## ordered In0.5Al0.5N (No. 160)
PBEsol on HSE06 bands+SOC results
hole mobility in the ab plane at 300 K: 71.30 cm²/Vs
hole drift mobility μp (∥ c, T = 300 K): 13.96 cm²/Vs
⟨μh⟩ in the strained plane (300 K): 42.63 cm²/Vs
hole mobility μ⊥ at 300 K (perpendicular to the strain plane): 71.30 cm²/Vs

## In3Al3As3N2Sb (No. 8)
r2SCAN results
formation energy from the elements: -0.3 eV/atom

## TaCo3 (Fmmm)
PBEsol results
remark: doubtful: it relaxed to a cell whose proportions differ from the given one's by over 8%
volume per atom: 12 Å³ per atom
lab value: TaCo3 (Pm-3m): volume = 12.36 Å³/atom (diffraction)

## YFI2 (No. 194)
HSE06+D3 results
volume per atom: 29 Å³ per atom

## Ba2Mg2O2SeTe (P3m1)
PBEsol results
direction-averaged hole mass mh (harmonic mean): 0.482 mₑ
Hill shear modulus: 22.40 GPa
Hill-averaged Young's modulus: 58.18 GPa
single-crystal elastic constant C11: 80.68 GPa
single-crystal elastic constant C12: 41.01 GPa

## wurtzite Si0.5Ge0.5
PBEsol results
volume per atom: 21 Å³ per atom

## ordered AgGaSe1.5Te0.5 (No. 160)
rVV10 results
formation energy from the elements: -0.1 eV/atom

## RuPt (Pmmn)
PBEsol+DMFT results
largest lasting magnetic moment of any d shell in the paramagnetic regime: 0.114 μ_B
largest instantaneous d-electron local moment: 1.601 μ_B
ratio of the quasiparticle effective mass to the band mass: 1.134

## MgFeGa (I4mm)
HISS results
remark: not the ground state; doubtful: it relaxed to a cell whose proportions differ from the given one's by over 8%; without LO-TO splitting
highest phonon wavenumber at q = 0 (without LO–TO splitting): 251 1/cm

## Li2TlBiBr6 (No. 148)
LDA results
formation energy from the elements: -1.3 eV/atom

## o-hafnium oxide (No. 29)
r2SCAN results
frequency of the lowest Γ-point optical mode (negative values denote imaginary frequencies): 122.0 1/cm

## wurtzite aluminum antimonide (No. 186), -0.75% biaxial strain parallel to (0001)
PBEsol results
ΔE vs. the undeformed cell: 1.280 meV per atom
average in-plane normal stress (+ tensile, − compressive): -0.913 GPa

## CsVOCl4 (No. 5)
r2SCAN+D3(BJ)-ATM results
remark: doubtful
direction-averaged hole mass mh (harmonic mean): 3.950 mₑ

## Mo4Ir3Rh (No. 139)
PBEsol results
polycrystalline longitudinal sound velocity: 6.180 km/s
transverse acoustic velocity vT in polycrystalline form: 3.523 km/s
θD from elastic constants: 478.4 K

## LuAuO2 (No. 194)
HSE06 results
formation energy from the elements: -2.3 eV/atom

## ordered Sc0.8In0.2N (No. 87)
PBEsol results
K0: 205 GPa

## Sc3NbN4 (No. 65)
r2SCAN results
a-axis lattice constant: 6.333 Å
b-axis length: 8.905 Å
unit cell dimension c: 3.139 Å
ρ_calc: 5.325 g cm⁻³
nearest-neighbor distance averaged over all atoms: 2.211 Å

## TaNbAu (No. 129), with the lattice vectors of TaNbPd
r2SCAN results
mean density of states in a window of roughly ±0.2 eV centred on EF: 0.633 states/eV per atom
direction-averaged ωp: 4.919 eV
bare in-plane plasma frequency ωp,ab: 5.106 eV
Drude plasma frequency for light polarized along c: 4.522 eV
(ρλ)_avg over directions: 10.85 10⁻¹⁶ Ω m²
bulk resistivity × MFP, basal plane: 9.959 10⁻¹⁶ Ω m²

## Zr2AgIn (No. 123)
PET-MAD-S 1.6 (machine-learned potential) results
remark: without LO-TO splitting
highest phonon wavenumber at q = 0 (without LO–TO splitting): 176 1/cm

## CoNi2Al (No. 166), with the lattice vectors of CoNi2Cu
HSE06 results
magnetization M: 0.8 μ_B/atom

## InTaO4 (Cmmm), +3% biaxial strain in the (001) plane
DD-RSH-CAM results
calculated Eg^dir: 4.864 eV

## Ti2SiC (No. 123), -1% axial strain in the [100] direction
PBEsol results
mean density of states in a window of roughly ±0.2 eV centred on EF: 0.214 states/eV per atom
average Fermi velocity: 3.348 10⁵ m/s
ΔE vs. the undeformed cell: 0.860 meV per atom
stress along the uniaxial loading direction (positive for tension): -2.120 GPa

## FeSi-type ruthenium monosilicide (No. 198), -0.5% axial strain in the [110] direction
r2SCAN results
volume per atom: 13 Å³ per atom

## VAgZn2 (P4/mmm), on the lattice of VAgAl2
WC results
mean density of states in a window of roughly ±0.2 eV centred on EF: 0.626 states/eV per atom
average Fermi velocity: 3.915 10⁵ m/s